{"formula": "BaCoF₄", "sg": "Cmc2₁, orthorhombic", "xc": "r2SCAN+U", "V/N [Å3/atom]": 15, "measured": "volume = 15.02 Å³/atom (diffraction)"}
{"formula": "VMoC", "sg": "C2/m, monoclinic", "xc": "r²SCAN", "V/N [Å3/atom]": 12}
{"formula": "ThMn2Ni3", "sg": "Cmmm", "xc": "r²SCAN", "V/N [Å3/atom]": 15}
{"formula": "RbCuCoO2", "sg": "P-421m", "xc": "r2SCAN+U", "V/N [Å3/atom]": 17}
{"formula": "Ba₆Hf₃TaMoReO₁₈", "sg": "Pm, monoclinic", "xc": "r²SCAN", "V/N [Å3/atom]": 14}
{"formula": "LaBi₃O₆", "sg": "Cmcm, orthorhombic", "xc": "r2SCAN+rVV10", "V/N [Å3/atom]": 17}
{"formula": "ZrV₂O₅", "sg": "P2₁/c, monoclinic", "xc": "r2SCAN+U", "V/N [Å3/atom]": 11}
{"formula": "MgOs₂O₆", "sg": "P321, trigonal", "xc": "HSE", "V/N [Å3/atom]": 10}
{"formula": "strontium peroxide", "sg": "P6₃/mmc, hexagonal", "xc": "r²SCAN", "V/N [Å3/atom]": 17, "measured": "SrO2 (I4/mmm): volume = 13.76 Å³/atom (diffraction)"}
{"formula": "Ta₄WFe", "sg": "P3̄m1, trigonal", "xc": "r²SCAN", "V/N [Å3/atom]": 17}
{"formula": "MnFeGe₂", "sg": "P6/mmm, hexagonal", "xc": "r²SCAN", "V/N [Å3/atom]": 15}
{"formula": "BiCoGaO₆", "sg": "P321, trigonal", "xc": "r2SCAN+U+rVV10", "V/N [Å3/atom]": 10}